First-principles data

r2SCAN0 run on Sr23ScHf4O32 (strontium scandium hafnium oxide) (space group Cmmm) finished: volume per atom = 16.9 Å³/atom
HSE06 run on BaMg(CO3)2 (space group R-3c) finished: volume per atom = 12.4 Å³/atom; vs measured: BaMg(CO3)2 (R32): volume 12.21 Å³/atom (diffraction)
r2SCAN run on intermetallic Hf2Be2Ga (space group P4/mbm) finished: volume per atom = 14.9 Å³/atom
r2SCAN run on intermetallic LiTi2Al3 (space group P4/mmm) finished: volume per atom = 15.6 Å³/atom
LDA run on ScHf5N4 (space group C2/m) finished: volume per atom = 13.3 Å³/atom
r2SCAN+U run on Ba7Ca2Mn3Nb2O20 (space group R-3m) finished: volume per atom = 15.4 Å³/atom
r2SCAN run on TiSi2-type TiGe2 finished: volume per atom = 15.8 Å³/atom; vs measured: volume 15.97 Å³/atom (diffraction)
PBEsol run on Y2BiO2 (yttrium bismuth oxide) (space group I4/mmm) finished: volume per atom = 19.6 Å³/atom
r2SCAN run on Cd4SeS3 (space group P-43m) finished: volume per atom = 26.2 Å³/atom
r2SCANh run on shandite-type Ni3Sn2S2 finished: volume per atom = 16.1 Å³/atom; vs measured: volume 16.25 Å³/atom (diffraction)
r2SCAN run on intermetallic MgIn2 (space group I4/mmm) finished: volume per atom = 23.9 Å³/atom
r2SCAN run on Ca15Ti16O48 (calcium titanium oxide) (space group Pm), no spin finished: volume per atom = 11.3 Å³/atom
HSEsol run on alpha-SrSiO3 (space group C2/c) finished: volume per atom = 14.6 Å³/atom; vs measured: volume 14.92 Å³/atom (293 K, diffraction)
PBEsol run on Cu6ZnGe (space group P-6m2) finished: volume per atom = 11.9 Å³/atom
r2SCAN run on Sr3Ge2O7 (space group I4/mmm), no spin finished: volume per atom = 12.1 Å³/atom
r2SCAN+rVV10 run on Cu8Mg16In7MoSe32 (space group P1) finished: volume per atom = 25.0 Å³/atom
r2SCAN+rVV10 run on GdInBr6 (gadolinium indium bromide) (space group C2) finished: volume per atom = 32.9 Å³/atom
r2SCAN run on BaDy2O4 (space group Pnma) finished: volume per atom = 15.5 Å³/atom
r2SCAN run on Pb20O19 (space group P-4), no spin finished: volume per atom = 21.4 Å³/atom
r2SCANh run on BiCu16P15N32 (space group I-4) finished: volume per atom = 9.8 Å³/atom
r2SCAN+D4 run on GeAs2Te4 (space group R3m) finished: volume per atom = 28.5 Å³/atom
r2SCAN run on Y2NiGaSi5 (yttrium nickel gallium silicide) (space group Amm2) finished: volume per atom = 18.0 Å³/atom
r2SCAN run on intermetallic Co8Ni23Cu (space group P4/mmm) finished: volume per atom = 10.7 Å³/atom
r2SCAN+rVV10 run on PbDy2Te4 (lead dysprosium telluride) (space group Pnma) finished: volume per atom = 33.8 Å³/atom